DFT results

Formula	Space group	Case	Method	Remark	Result	expt.
ordered Mg0.5Zn0.5O	P3m1, No. 156	at 10 GPa	rigid-ion Morse (force field)	-	volume 11 Å3/atom	-
Ge2SiN4	Cc	-3% uniaxial strain along [010], other dimensions held	LDA	doubtful	harmonic average of the effective mass of holes over crystal directions 1.297 mₑ	-
Pd3Sn	P-6m2, No. 187	under biaxial strain of +1.2% in the (0001) plane	GGA-PBE	-	volume 18 Å3/atom	unstrained Pd3Sn (Pm-3m): volume = 15.61 Å³/atom (diffraction)
HfPtSi	F-43m, No. 216	-	SevenNet-l3i5 (machine-learned potential)	-	formation energy from the elements -1.0 eV atom⁻¹	-
AlCu	Pmmn, No. 59	under biaxial strain of +2.4% in the (010) plane	r²SCAN	without LO-TO splitting	top zone-centre optical mode 341 cm⁻¹	-
Na2YTe2F	Cmmm, No. 65	-	GGA-PBEsol	-	polycrystalline transverse sound velocity 2.229 km s⁻¹; Debye temperature Θ_D from the average sound velocity 243.9 K	-
Sc2GaAlO6	Cm, No. 8	-	SevenNet-0 (machine-learned potential)	-	lowest zone-center optical phonon frequency (negative if imaginary) 73.44 cm⁻¹	-
ordered Sc0.75Al0.25N	C2/m, No. 12	under biaxial strain of -1.6% in the (001) plane	PET-OMat-S (machine-learned potential)	without LO-TO splitting	top zone-centre optical mode 675 cm⁻¹	-